DFT results

VCrSi2 (P21) was studied in LDA, where its density of states within about 0.2 eV of the Fermi level equals 0.760 states/eV per atom.

Measurements on Si0.5Ge0.5 (diamond-type random alloy, Fd-3m) find a highest zone-centre phonon of 490 cm⁻¹ (film, 300 K, Raman scattering). Within LDA, orthorhombic ordered Si<sub>0.5</sub>Ge<sub>0.5</sub> (Ama2, #40) (uniaxially strained by +1.6% along [100]) (remark: without LO-TO splitting) is found to have a top optical phonon of 466 cm⁻¹.

orthorhombic ZrTaTi<sub>2</sub>Si<sub>4</sub> (Pmmm, #47) was studied in PBEsol, where its longest distance from Si to its first shell of neighbours equals 2.950 Å.

Within PET-OMAD-S (machine-learned potential), rhombohedral ordered Ga<sub>0.5</sub>Al<sub>0.5</sub> (R-3m, #166) ((0001)-plane biaxial strain: -3%) (remark: without LO-TO splitting) is found to have a top optical phonon of 237 cm⁻¹.

Co2NiSn (F-43m) was studied in LDA, where its density of states within about 0.2 eV of the Fermi level equals 1.578 states/eV per atom, its mean Fermi velocity equals 1.740 10⁵ m/s, its spin polarisation near the Fermi level equals -64.49 % and its largest spin moment on one atom equals 1.254 μB.

Experimentally, InAs (P63mc) has a highest zone-centre phonon of 217.2 cm⁻¹ (nanostructure, 78 K, Raman scattering). wurtzite indium arsenide (P6<sub>3</sub>mc, #186) ((0001)-plane biaxial strain: -2%) was studied in PBEsol (remark: without LO-TO splitting), where its top optical phonon equals 219 cm⁻¹.

Within PBEsol, trigonal TiSi<sub>3</sub>O<sub>8</sub> (P3, #143) is found to have an energy of formation of -2.91 eV per atom.

As measured, unstrained MgI2 (P-3m1) has a volume of 34.18 Å³/atom (150 K, diffraction). Within PBE+D3(BJ), CdI2-type magnesium iodide (P-3m1, #164) ((0001)-plane biaxial strain: -2%) is found to have a volume of 32.5 Å³ per atom.

trigonal CrMoN<sub>2</sub> (P-3m1, #164) was studied in PBE, where its volume equals 9.2 Å³ per atom.

Within LAK, wurtzite AlP (P63mc) (-3.6% biaxial strain in the (11-20) plane) is found to have a mean electron mass of 0.34 electron masses.

alpha-lithium aluminate (R-3m, #166) (+2.4% equibiaxial strain in (0001), other strain components zero) was studied in PBE (remark: without LO-TO splitting), where its top optical phonon equals 675 cm⁻¹.

An atomically thin sheet of tungsten ditelluride (uniaxial strain ε<sub>xx</sub> = -1.5%, x ∥ shortest lattice vector) was studied in HSE06@PBE (remark: doubtful: the step to a band edge, which was taken from another method's bands, may not hold here), where its electron affinity equals 3.13 eV.